We ran DFT (r2SCAN) on orthorhombic BaTiO3 (remark: without LO-TO splitting) and found that its highest Γ-point phonon frequency is 545 1/cm. Experimentally, it has a highest zone-centre phonon of 532 cm⁻¹ (Raman scattering).
When Cs3ZnF6 [P-1] is calculated with DFT-PBEsol (remark: without LO-TO splitting), the highest Γ-point phonon frequency is 414 1/cm.
When BaMg2P2O8 [R-3] is calculated with DFT (r2SCAN) (remark: without LO-TO splitting), the highest Γ-point phonon frequency is 1172 1/cm.
We ran PET-OMat-S (machine-learned potential) on ε-Fe (+0.75% shear, axes [0001] and [1-100]) (remark: without LO-TO splitting) and found that its highest Γ-point phonon frequency is 294 1/cm.
When Ga5Al3TeSe7 [P3m1] (under biaxial strain of -2.25% in the (0001) plane, other dimensions fixed) is calculated with HSE06+D3(BJ) (remark: without LO-TO splitting), the highest Γ-point phonon frequency is 485 1/cm.
We ran DFT-PBEsol on NaLiTa2S4 [P-3m1] (remark: without LO-TO splitting) and found that its highest Γ-point phonon frequency is 436 1/cm.
When CsInCl2 [C2/c] (on the lattice of CsInBr2) is calculated with DFT (r2SCAN) (remark: without LO-TO splitting), the highest Γ-point phonon frequency is 165 1/cm.
When Ta2W4Nb [R-3m] is calculated with PET-OMat-S (machine-learned potential) (remark: without LO-TO splitting), the highest Γ-point phonon frequency is 229 1/cm.
When MgHg2SSe2 [Cmc2_1] is calculated with DFT (r2SCAN) (remark: without LO-TO splitting), the highest Γ-point phonon frequency is 351 1/cm.
When stannite Ag2ZnSiS4 is calculated with vdW-DF2 (remark: without LO-TO splitting), the highest Γ-point phonon frequency is 451 1/cm.
We ran DFT (r2SCAN) on m-LaNbO4 (under biaxial strain of -1.2% in the (001) plane) (remark: without LO-TO splitting) and found that its highest Γ-point phonon frequency is 802 1/cm. In experiments on unstrained LaNbO4 (monoclinic fergusonite, C2/c), the highest zone-centre phonon is 803.4 cm⁻¹ (powder, 300 K, Raman spectroscopy).
When HfPdGe [F-43m] is calculated with vdW-DF2 (remark: without LO-TO splitting), the highest Γ-point phonon frequency is 183 1/cm.